DFT results

- LuBaNa3Se4 in P-43m, uniaxially strained by +1% along [001]: PBEsol electron effective mass m* 0.30 m_0
- As2Sb2S3Se3 in R3m, at a pressure of 1 GPa: optB88-vdW electron effective mass m* 0.38 m_0
- CoZnF4 in Cmmm: mBJ electron effective mass m* 0.59 m_0
- La4N3F3 in P2/m, -4.5% biaxial strain parallel to (001): PBE electron effective mass m* 0.65 m_0
- MgZn5Se6 in P3m1: LDA electron effective mass m* 0.11 m_0
- wurtzite MgTe, +1.5% biaxial strain parallel to (10-10): PBEsol electron effective mass m* 0.16 m_0
- GeSi2 in P3m1, uniaxially strained by +1% along [0001]: GFN1-xTB (tight binding) electron effective mass m* 0.32 m_0
- W2Mo2SeTe7 in P3m1: PBE electron effective mass m* 0.59 m_0
- YGa2InN4 in P-42m: r2SCAN electron effective mass m* 0.19 m_0
- SnGeSi2O8 in Imm2, at a pressure of 5 GPa: r2SCAN electron effective mass m* 0.34 m_0
- cubic TiSrO3 in Pm-3m: PBE electron effective mass m* 0.58 m_0 [expt.: electron mass = 1.8 mₑ (roughly, a density-of-states mass, at light doping, below 9 K, from the electronic specific heat, on Nb-doped single crystals)]
- ZrHfO4 in Pc, at a pressure of 16 GPa: PBEsol (remark: doubtful) electron effective mass m* 0.88 m_0
- Sn2GeSiO8 in C2/m: PBEsol electron effective mass m* 0.23 m_0
- PtZrS2Se2, free-standing 2D crystal, +1.5% uniaxial strain along the shortest lattice vector: GFN1-xTB (tight binding) (remark: doubtful) electron effective mass m* 0.73 m_0
- YScInN3 in P3m1: r²SCAN+rVV10 electron effective mass m* 0.49 m_0
- SnGeN2 in Ima2, -2.25% biaxial strain parallel to (001): r2SCAN electron effective mass m* 0.26 m_0